Calculated properties

Formula, Symmetry, System, experiment, Method, Remark, Result
Ba5Nb4O15, P-3m1, -, "smallest direct gap = 3.9 eV (powder, diffuse reflectance)", HSE06+D3, -, "calculated smallest direct band-gap energy E_g,dir 4.29 eV"
zircon-type lutetium orthovanadate, -, -, "highest zone-centre phonon = 900 cm⁻¹ (single crystal, polarized micro-Raman spectroscopy)", LAK, without LO-TO splitting, highest phonon wavenumber at q = 0 (without LO–TO splitting) 919 cm^-1
uvarovite garnet Cr2Ca3Si3O12, -, -, "shear modulus = 92 GPa (uvarovite, garnet, single crystal, 298 K), C11 = 304 GPa (uvarovite, garnet, single crystal, 298 K), C12 = 91 GPa (uvarovite, garnet, single crystal, 298 K)", HSEsol, -, isotropic modulus of rigidity 99.2 GPa; E_iso 249 GPa; Poisson's ratio (polycrystalline average) 0.254; elastic stiffness coefficient c11 324 GPa; elastic stiffness coefficient c12 91.1 GPa; elastic stiffness coefficient c13 91.1 GPa
WNa3O4Cl, P4/nmm, at the r²SCAN equilibrium geometry, -, QSGW with the vertex, -, calculated energy gap 8.6 eV